Computed values

Compound, Symmetry, Functional, Remark, Atomic volume [Å³/atom], experiment
CaSc2Ni, P4/mmm, PBEsol, -, 23, -
Ir2NiCu2Al5 intermetallic, Cm, PBEsol, -, 14, -
L10 PtFe, P4/mmm, AM05, not the ground state, 13, volume = 13.80 Å³/atom (diffraction)
InB3As4, Cm, MS1, -, 23, -